DFT results

| Crystal | Symmetry | Theory | Result | measured |
|---|---|---|---|---|
| EuZrSe3 | Pnma | r2SCAN meta-GGA | atomic volume 25.3 A^3/atom | volume 24.99 Å³/atom (diffraction) |
| TaOCl2 | C2/m | HSE06 hybrid DFT | computed E_g^dir 1.91 eV | - |
| Sc2CO | R-3m | r2SCAN+rVV10 | atomic volume 11.9 A^3/atom | - |
| LaAgAu | P-62m | r2SCAN meta-GGA | ρ 10.17 g cm⁻³; formation energy with respect to competing phases -20 meV per atom; cohesive energy 4.04 eV per atom; DOS(E_F) 0.67 per eV per atom | - |
| SnO2 | Pnma | DD-r2SCANH with spin-orbit coupling | computed band gap 4.49 eV | SnO2 (rutile, P42/mnm): band gap 3.5 eV |
| Ba3Nb2O8 | C2/c | HSE06 hybrid DFT | computed band gap 6.21 eV | - |
| MnFeSc2O6 | P2_1/c | r2SCAN meta-GGA | maximum altermagnetic spin splitting 0.36 eV; average altermagnetic spin splitting 0.123 eV; altermagnetic (AM) stabilisation energy ΔE = min(E_non-AM) − min(E_AM) 2.2 meV per magnetic atom | - |
| BiCdO2I | P2_1/m | an optimally tuned hybrid with spin-orbit coupling | computed band gap 3.60 eV | BiCdO2I (alloy, I4/mmm): band gap 2.52 eV (nanostructure, optical absorption edge) |
| GdRu2Si2 | I4/mmm | r2SCAN+rVV10 | net magnetization 1.44 Bohr magnetons per atom | saturation moment per atom 1.4 μB (ThCr2Si2-type tetragonal, forced ferromagnetic, single crystal, 5 K, magnetization) |
| Cs2CuO2 | Imma | r2SCAN meta-GGA | atomic volume 21.7 A^3/atom | Cs2CuO2 (I4/mmm): volume 23.03 Å³/atom (diffraction) |
| MnCrSbO6 | P4_2nm | r2SCAN+U | ρ 5.83 g cm⁻³; formation energy with respect to competing phases 5 meV per atom | - |
| LiBeSb | F-43m | AFQMC on the volume (with the RPA's size correction and r2SCAN's curve) | AFQMC equilibrium volume 16.65 A^3/atom; AFQMC bulk modulus 62 GPa | LiBeSb (P63mc): volume 16.78 Å³/atom (diffraction) |
| PtZr4GeTe4 | P2/m | DFT (PBE) | ρ 6.96 g cm⁻³; formation energy with respect to competing phases 146 meV per atom; cohesive energy 5.17 eV per atom; DOS(E_F) 0.63 per eV per atom | - |
| NaFeO2 | P4_12_12 | r2SCAN+U | ρ 3.31 g cm⁻³; formation energy with respect to competing phases 10 meV per atom | NaFeO2 (phase not stated): density 4.05 g/cm³ |
| NaClF6 | C2/m | PBE0 | computed band gap 5.47 eV | - |
| Cr2F5 | C2/c | r2SCAN meta-GGA | net magnetization 1.00 Bohr magnetons per atom | - |